[MACE-MPA-0 (machine-learned potential)] In4Al3GaP8 (indium aluminum gallium phosphide) (P3m1): volume = 23.6 Å³ per atom
[r²SCAN] rock-salt CdS (Fm-3m): volume = 20.3 Å³ per atom [experiment: CdS (F-43m): volume 24.81 Å³/atom (diffraction)]
[SevenNet-0 (machine-learned potential)] Ga3Al2AsSb4 (Imm2): volume = 28.7 Å³ per atom
[SevenNet-0 (machine-learned potential)] PdSe2 (Pa-3): volume = 20.3 Å³ per atom [experiment: PdSe2 (Pbca): volume 21.20 Å³/atom (diffraction)]
[RPBE] NaCl-type LaN: volume = 19.2 Å³ per atom [experiment: volume 18.50 Å³/atom (diffraction)]
[PBE] Ti (Cmcm): volume = 17.3 Å³ per atom [experiment: Ti (P63/mmc): volume 17.66 Å³/atom (diffraction)]
[PBE] Si3C2Sn (Cm): volume = 16.2 Å³ per atom
[PBE+D3(BJ)] Ga8Te2Se3S3 (P3m1): volume = 24.7 Å³ per atom
[PET-MAD-S 1.6+D3(BJ) (machine-learned potential)] CuAgBr2 (copper silver bromide) (P-4m2): volume = 25.6 Å³ per atom
[rigid-ion Morse (force field)] Ni2TiSnO6 (nickel titanium tin oxide) (R3): volume = 10.8 Å³ per atom
[PBE+D3(BJ)] hexagonal CsMgCl3: volume = 28.7 Å³ per atom
[MACE-MPA-0 (machine-learned potential)] Ti2GeO6 (C2): volume = 18.2 Å³ per atom
[PBE] Y2Sc3AlIn2N8 (Pmm2): volume = 12.4 Å³ per atom
[MACE-MPA-0 (machine-learned potential)] wolframite-type MnWO4: volume = 12.4 Å³ per atom [experiment: volume 11.50 Å³/atom (diffraction)]
[PBE] Ti2VMoSi8 (titanium vanadium molybdenum silicide) (C222): volume = 13.6 Å³ per atom
[PW91] hexagonal NiSe: volume = 15.9 Å³ per atom [experiment: volume 15.55 Å³/atom (diffraction)]
[LDA] In3Al3Sb5P (Cm): volume = 29.5 Å³ per atom
[r²SCAN] Na6AuCuO4 (sodium gold copper oxide) (Cmmm): volume = 17.2 Å³ per atom
[PBE+D3(BJ)] 1T-PtSSe: volume = 18.4 Å³ per atom
[SevenNet-l3i5 (machine-learned potential)] Ba4HfZrPb2O12 (I4/mmm): volume = 15.8 Å³ per atom
[SCAN] CdZrS3 (cadmium zirconium sulfide) (R-3c): volume = 22.5 Å³ per atom
[PET-MAD-S 1.6 (machine-learned potential)] Al2Ga4P2As3Sb (Cm): volume = 22.9 Å³ per atom
[PBE+D3(BJ)] HfZrSnSe6 (hafnium zirconium tin selenide) (Cm): volume = 25.0 Å³ per atom
[PBE] LaLu5ScAlO12 (Cm): volume = 13.6 Å³ per atom
[r²SCAN+D3(BJ)] GaAlAsP (P3m1): volume = 21.3 Å³ per atom
[PBE] InGaAl8P10 (indium gallium aluminum phosphide) (Pm): volume = 21.4 Å³ per atom
[PET-OMat-S (machine-learned potential)] Nb2AsP (Imm2): volume = 17.0 Å³ per atom
[LDA] Cu3Au-type MnPt3: volume = 14.1 Å³ per atom [experiment: volume 14.80 Å³/atom (diffraction)]
[PET-MAD-S 1.6 (machine-learned potential)] Pt-Al compound PtAl2 (I4/mcm): volume = 16.2 Å³ per atom [experiment: PtAl2 (Fm-3m): volume 17.20 Å³/atom (diffraction)]
[r²SCAN] HgCdSTe (R3m): volume = 30.4 Å³ per atom
[LDA] Ru-Co-Cu-Al compound Ru2CoCuAl2 (P2/m) (remark: doubtful): volume = 12.1 Å³ per atom
[PBE+D3(BJ)] Bi2TeSSe (Pm): volume = 28.9 Å³ per atom